Calculated properties

With r²SCAN, we obtain for calcio-olivine (Ca2SiO4) a theoretical density of 2.98 g cm⁻³, an E_compound − E_competing phases of -34 meV atom⁻¹ and an E_coh per atom of 6.21 eV/atom. In the lab, it shows a density of 2.96 g/cm³ (γ, powder, X-ray diffraction). With r2SCAN+rVV10, we obtain for PtPd2Ac2Ba [Cmcm] a cell volume per atom of 28.3 Å3/atom. Calculations on H in Y-doped Cu (200 ppm Y, 300 °C) with GGA-PBE yield a hopping barrier of 0.355 eV and an Eb of the trap of 0.215 eV. With drift-diffusion with the PBEsol/HSE06 barrier, we obtain for TiN/HfO2 (2.8 nm)/SiO2 (0.7 nm) gate stack with 3 vacancies in the oxygen plane, 4 vacancies in the contact plane and 4 C in the second plane a Vth of 0.623 V and a channel charge per unit area of 0.867 10¹²/cm². Calculations on Ir2ThLa [Pmmn] with GGA-PBE yield a theoretical density of 13.14 g cm⁻³, an E_compound − E_competing phases of -8 meV atom⁻¹, an E_coh per atom of 7.15 eV/atom and a DOS at the Fermi level of 0.49 per eV per atom. With our DFT code (PBE), we obtain for NbN/AlN (11 ML)/GaN at −0.5% strain with In in plane 4 of the channel (remark: planes in order from the GaN) a sheet concentration Ns of 29.3 10¹²/cm², an average barrier height of 1.62 eV, a minimum buckling height of the nitride planes of 0.58 angstrom, a depth of the 2DEG in the channel of 7.86 angstrom and an intersubband energy separation ΔE of 1.04 eV. Calculations on GaAs doped to 10^19 atoms/cm³ with magnesium and to 10^17.5 atoms/cm³ with oxygen (grown at 550 °C, anion share 0.5) with VASP (PBEsol) (remark: in holes, at the solubility limit) yield a log10 of the doping limit per cubic centimeter of 16.28. Calculations on the KAsO2 (010) surface [Pbcm] with r2SCAN+rVV10 yield a semilocal ionization energy of 6.24 eV and an electron affinity (semilocal DFT) of 2.13 eV. With r²SCAN, we obtain for the Ni2MgY2 (100) surface [P4/mbm] (spin-paired calculation) a work function Φ of 3.45 eV. Calculations on the Pt2CsP2 (103) surface [I4/mmm] with r²SCAN yield a γ_surf of 0.20 J m-2. With r²SCAN, we obtain for MoTaN [P4/nmm] a theoretical density of 13.06 g cm⁻³, an E_compound − E_competing phases of 19 meV atom⁻¹, an E_coh per atom of 7.01 eV/atom and a DOS at the Fermi level of 0.23 per eV per atom. With r²SCAN, we obtain for the AuPt2Mg (001) surface [P4/nmm] a γ_surf of 1.11 J m-2. With r²SCAN, we obtain for V2MgBaNa2O8 [P-3m1] a cell volume per atom of 13.5 Å3/atom. With HSE, we obtain for InCa2N [Cmcm] a computed band gap Eg of 0.00 eV. Measurements on it find a band gap of 0 eV (a metal, no gap). With GGA-PBEsol, we obtain for LiRh2Ge [Fm-3m] an E_form of -0.66 eV/atom. Calculations on the (001) surface of CoRhO3 [Pna21] (no spin) with r²SCAN (remark: may be polar) yield a γ_surf of 1.58 J m-2.